| Crystal | Symmetry | Case | Theory | Remark | net spin moment [Bohr magnetons per atom] | measured |
|---|---|---|---|---|---|---|
| rhombohedral nickel titanate | R32 | biaxially strained by -1.5% in the (0001) plane | DFT (PBEsol) | not the ground state | 0.40 | unstrained NiTiO3 (R-3): saturation moment per atom 0.446 μB (in a saturating field, 1.5 K, pulsed-field magnetisation) |
| tetragonal Zr2Fe2GeSb | I-42d | alternating spin-up and spin-down (001) planes | LAK | - | 0.00 | - |
| monoclinic CoIrPt2Cu2 | C2/m | - | rMS-RPBEl | - | 0.45 | - |
| ZrMn6AlIn3Sn2 | P-6m2 | spins ferromagnetic | MS-PBEl | - | 1.11 | - |
| cubic MoRu | Pm-3m | - | AM05+SOC | - | 0.09 | - |
| hcp nickel | P6_3/mmc | -3% (10-10) biaxial strain, out-of-plane dimension fixed | DFT (LDA) | - | 0.57 | unstrained Ni (fcc, Fm-3m): saturation moment per atom 0.6 μB |
| ScCu2O4 | I41/a | - | HISS | - | 0.14 | - |
| FeCoIn | I4mm | - | WC | - | 1.31 | - |
| BaCuCrAs2 | I-4m2 | spins parallel | WC | - | 0.59 | - |
| hexagonal NpAlGa | P6/mmm | biaxially strained by +1.2% in the (0001) plane | PBEsol+SOC | - | 1.03 | - |
| CrTaN2 | Cm | - | DFT (PBEsol) | - | 0.00 | - |
| Fe2CrCSn | P4/mmm | -1% biaxial strain in the (001) plane | r²SCAN+SOC | - | 0.92 | - |
| Sr2CuF8 | C2/m | - | DFT (PBEsol) | - | 0.09 | - |
| Li2RuO3 | Immm | - | OFR2 | - | 0.30 | - |
| trigonal Co7Au2 | P-31m | - | hybrid DFT (HSE06) | - | 1.55 | - |
| CrCu3 | Pmmn | on the lattice of CrRh3 | DFT (LDA) | - | 0.91 | - |